Computed values

* Er14CrSn2As12 (R3): PBE volume 23.4 Å³ per atom
* GeSi (Imm2): Tersoff (force field) volume 21.3 Å³ per atom
* InO3Y (R32): r2SCAN volume 13.7 Å³ per atom [experimental value: InO3Y (P63cm): volume 13.86 Å³/atom (diffraction)]
* MoO6Re (P4/mmm), uniaxial strain ε = +2% along [100]: PBEsol volume 13.6 Å³ per atom
* CdO3Zn2 (P6_3mc): PBE volume 13.9 Å³ per atom
* B2N3Sc (Cm), +0.5% (001) biaxial strain: SevenNet-0 (machine-learned potential) volume 8.6 Å³ per atom
* cinnabar HgTe: PBE volume 34.1 Å³ per atom [experimental value: HgTe (F-43m): volume 33.85 Å³/atom (diffraction)]
* Al2BaHfO6 (R32), pressurized to 3 GPa: PBE volume 11.0 Å³ per atom
* NbO2SSr (P4/mmm): MACE-MPA-0 (machine-learned potential) volume 16.7 Å³ per atom
* AlGa2InN3P (Pm), -2% (001) biaxial strain: r2SCAN volume 13.9 Å³ per atom
* BInP2 (R3m): PBEsol+D3(BJ) volume 17.3 Å³ per atom
* In2PSb (R3m), at 4 GPa: PBE volume 29.0 Å³ per atom
* kalsilite AlKO4Si (P31c), -2% (0001) biaxial strain: PBEsol volume 14.0 Å³ per atom [experimental value: unstrained AlKO4Si (P31c): volume 14.32 Å³/atom (diffraction)]
* NaNbO3 (Pm-3m): SevenNet-0 (machine-learned potential) volume 12.9 Å³ per atom [experimental value: volume 12.24 Å³/atom (diffraction)]
* In2O3 (P3_121): PBEsol volume 12.2 Å³ per atom [experimental value: In2O3 (R-3c): volume 12.61 Å³/atom (diffraction)]
* HfSi6Ti5 (Pmmm), pressurized to 20 GPa: r2SCAN volume 13.2 Å³ per atom
* BaO6SrTi2 (P4/mmm), uniaxial strain ε = -0.5% along [001]: rigid-ion Morse (force field) volume 12.4 Å³ per atom
* P6PbSn2Zn3 (P-4m2): SevenNet-l3i5 (machine-learned potential) volume 23.9 Å³ per atom
* MoN2W (Pmm2), -1% (010) biaxial strain: LDA volume 9.7 Å³ per atom
* Sc3InAl2N6 (P4mm), +1.6% biaxial strain in the (001) plane: PBE volume 11.1 Å³ per atom
* NiAs-type AuSn: PET-MAD-S 1.6 (machine-learned potential) volume 23.0 Å³ per atom [experimental value: volume 22.35 Å³/atom (diffraction)]
* O2Pd (I4_1/amd), uniaxial strain ε = -1.5% along [001]: PBE volume 12.8 Å³ per atom
* GeNb3Si3Ta (Pm), uniaxial strain ε = -1.2% along [001]: r2SCAN volume 16.3 Å³ per atom
* GaAl2N3 (Cm): PBE volume 11.0 Å³ per atom